Calculated properties

trigonal ScKSe2(11-20) surface (P-3m1, trigonal), d_slab = 13.7 Å | r2SCAN meta-GGA | conduction band minimum below the vacuum level: 2.84 eV
tetragonal Al4NiRh3 (P4/mmm, tetragonal) | r2SCAN meta-GGA | lattice constant a: 2.970 angstrom | c-axis length: 11.67 angstrom
rhombohedral Au4PdY (R3m, rhombohedral) | r2SCAN meta-GGA | density of electronic states g(E) within roughly 0.4 eV on either side of the Fermi level: 0.416 states/eV per atom
HfSn2GeO8 (Immm) | DFT (PBEsol) | volume per atom: 11.6 Å³ per atom
CdSrCa3O5 (Cm) | PBEsol+D3 | theoretical energy gap: 2.68 eV
orthorhombic SnSi5 (Cmc21, orthorhombic), substitutional Ga impurity at the Si site (Ga_Si) (site 2 of 5), site fraction 1/30 | rev-vdW-DF2 (remark: doubtful: it includes the strain energy of another functional's geometry) | substitution energy: 0.03 eV
La2ScPd4Si3 (P-4m2), neutral La vacancy, 30-atom cell, from the pure elements | HSE06 hybrid DFT (remark: doubtful: it includes the strain energy of another functional's geometry) | formation energy E_f: 4.02 eV
orthorhombic Co2Si (Pnma, orthorhombic) | PBEsol+DMFT | maximum PM-phase persistent d-shell moment: 0.279 Bohr magnetons | largest instantaneous d-electron local moment: 1.407 Bohr magnetons
Ba2SrMgO (P4/mmm), Y substituting for Ba, 1 in 12 | r²SCAN+rVV10 | density of electronic states g(E) within roughly 0.4 eV on either side of the Fermi level: 0.730 states/eV per atom
tetragonal GaKPo2(101) surface (I4/mcm, tetragonal), d_slab = 11.0 Å | TM | conduction band minimum below the vacuum level: 3.37 eV
MnZn2WO6 (R3) | r²SCAN+rVV10 (remark: not the ground state) | theoretical max. energy gap near E_F: 1.618 eV | theoretical E_LUMO − E_HOMO: 1.618 eV
monoclinic FeV11 (C2/m, monoclinic), neutral vanadium vacancy (Vac_V) (site 1 of 5), 24 atoms per supercell | r2SCAN meta-GGA | mean outward NN displacement Δr around the defect: -0.120 angstrom | maximum displacement of a host atom from its unrelaxed position: 0.127 angstrom
Pd (R-3m) | MS1 | volume per atom: 14.7 Å³ per atom; vs measured: Pd (Fm-3m): volume = 14.75 Å³/atom (diffraction)
orthorhombic TiSc2SrO6 (Pmn21, orthorhombic), substitutional K impurity at the Sr site (K_Sr), site fraction 1/4 | HSE06 hybrid DFT | theoretical max. energy gap near E_F: 2.780 eV | theoretical E_LUMO − E_HOMO: 2.031 eV | total spin magnetic moment of the cell: 1 Bohr magnetons | maximum local spin moment: 0.746 Bohr magnetons
monoclinic Pt6Rh2Ru(010) surface (C2/m, monoclinic), d_slab = 5.8 Å | DFT (PBEsol) | specific surface energy: 2.50 J/m^2
tetragonal Al2Pt5Ni (I4/mmm, tetragonal) | EAM (force field) | G_VRH: 65.30 GPa | modulus of elasticity (Hill average): 179.1 GPa | maximum phonon frequency at Γ (simulation cell): 301.3 cm⁻¹ | VRH Poisson's ratio: 0.372 | longitudinal sound velocity v_l (polycrystalline): 4.526 km/s | shear sound speed (polycrystalline): 2.046 km/s
monoclinic Al2NiCo7Sc2 (P21, monoclinic), intermediate pair configuration | r2SCAN meta-GGA | shortest Ni–Ni distance: 4.075 angstrom
orthorhombic Bi2SnIn2Ca(010) surface (Pmc21, orthorhombic), d_slab = 10.7 Å | r2SCAN meta-GGA | E_vac − E_F: 2.56 eV
triclinic In4Ag5 (P-1, triclinic) | r²SCAN+D3(BJ)-ATM | density of electronic states g(E) within roughly 0.4 eV on either side of the Fermi level: 0.318 states/eV per atom
trigonal Hg3Cd3S4Se2 (P3m1, trigonal), neutral S vacancy (V_S) (site 1 of 4), 36 atoms per supercell | HSE06 hybrid DFT | theoretical E_LUMO − E_HOMO: 0.997 eV
rhombohedral Al2Ti3Hf2C3 (R-3m, rhombohedral), neutral Al-on-Ti antisite (Al_Ti) (6-fold site), 40 atoms per supercell | r2SCAN meta-GGA | density of electronic states g(E) within roughly 0.4 eV on either side of the Fermi level: 0.291 states/eV per atom
BaTeI (Immm) | PBEsol+D3(BJ) (remark: doubtful: it includes the strain energy of another functional's geometry) | E_form: -1.64 eV per atom
hexagonal NiBaO3 (P63mc, hexagonal), substitutional Ag impurity at the Ni site (Ag_Ni), site fraction 1/6 | DFT (PBEsol) | theoretical max. energy gap near E_F: 0.425 eV | theoretical E_LUMO − E_HOMO: 0.000 eV
Hf5In3, (110) film, about 11 Å thick ({100} on the underlying cubic axes), with Sn for the outermost In | r2SCAN meta-GGA | density of electronic states g(E) within roughly 0.2 eV on either side of the Fermi level: 0.847 states/eV per atom
Sb4Se3Te3 (Immm), (010) surface, 9.1 Å film | r2SCAN meta-GGA | E_vac − E_F: 4.32 eV
BaNiAuP (P4/nmm) | r2SCAN meta-GGA | volume per atom: 21.7 Å³ per atom
rhombohedral SrGe2P2 (R-3m, rhombohedral), substitutional C impurity at the P site (C_P), site fraction 1/14 | r2SCAN meta-GGA (remark: doubtful: it includes the strain energy of another functional's geometry) | substitution energy: 2.47 eV
rhombohedral Zr2HfS3Se3 (R3, rhombohedral), freestanding sheet, 3 layers thick | DFT-LDA (remark: doubtful) | conduction band minimum below the vacuum level: 5.68 eV
orthorhombic GaIn3Sb4 (Fmm2, orthorhombic) | SevenNet-l3i5+D3(BJ) (machine-learned potential) | volume per atom: 33.3 Å³ per atom
rhombohedral Au2MgCa(11-20) surface (R-3m, rhombohedral), d_slab = 7.0 Å | HSE06 hybrid DFT (remark: doubtful: it includes the strain energy of another functional's geometry) | specific surface energy: 0.79 J/m^2
corundum-type V2O3 (R-3c), Mg substituting for V, 6.25% Mg | r2SCAN meta-GGA | lattice constant a: 4.971 angstrom | c-axis length: 13.97 angstrom | average distance from the dopant site to its 6 nearest neighbors: 2.086 angstrom | relative change in volume per atom: -0.402 %
WNb3Se8, neutral Se vacancy (V_Se) (site 3 of 4) in a sheet, 36 atoms per supercell | r2SCAN meta-GGA | E_vac − E_F: 5.38 eV